Calculated properties

r2SCAN meta-GGA run on CsCl-type CsBr [Pm-3m] finished: atomic volume = 40 Å³ per atom
revPBE+D3 run on CdI2-type titanium(II) chloride finished: atomic volume = 19 Å³ per atom
B3LYP run on ScCo2 [Fd-3m] finished: atomic volume = 15 Å³ per atom; vs experimental value: volume 13.63 Å³/atom (diffraction)
LAK run on nickelous carbonate [#167] finished: atomic volume = 9 Å³ per atom; vs experimental value: volume 8.98 Å³/atom (diffraction)
r2SCAN+D4 run on B4C [Cm] finished: atomic volume = 7 Å³ per atom
GGA-PBEsol run on B2 AlSc [#221] finished: atomic volume = 19 Å³ per atom
revPBE+D3 run on NbTbBa2O6 [#87] finished: atomic volume = 15 Å³ per atom; vs experimental value: volume 15.19 Å³/atom (diffraction)
r2SCAN+rVV10 run on X2-yttrium oxyorthosilicate finished: atomic volume = 13 Å³ per atom; vs experimental value: volume 13.83 Å³/atom (diffraction)
HSEsol run on gamma′-Fe4N [Pm-3m] finished: atomic volume = 11 Å³ per atom; vs experimental value: Fe4N (P-43m): volume 10.89 Å³/atom (diffraction)
r2SCAN meta-GGA run on HgCr2S4 [Fd-3m] finished: atomic volume = 20 Å³ per atom
DFT-LDA run on chalcopyrite copper aluminum selenide finished: atomic volume = 21 Å³ per atom; vs experimental value: volume 21.54 Å³/atom (diffraction)
r2SCAN meta-GGA run on Th3Si2 [#127] finished: atomic volume = 26 Å³ per atom; vs experimental value: volume 25.50 Å³/atom (diffraction)
PET-OMATPES (a learned potential that was trained on r2SCAN), at its own relaxed structure and not DFT's run on B1 caesium fluoride finished: atomic volume = 27 Å³ per atom; vs experimental value: volume 27.11 Å³/atom (diffraction)
vdW-DF3-opt2 run on Cu2Mg Laves phase finished: atomic volume = 14 Å³ per atom; vs experimental value: volume 14.42 Å³/atom (diffraction)
BLYP run on InNaTe2 [#140] finished: atomic volume = 36 Å³ per atom; vs experimental value: volume 31.53 Å³/atom (diffraction)
B3LYP run on cubic Laves phase lanthanum dialuminide [#227] finished: atomic volume = 23 Å³ per atom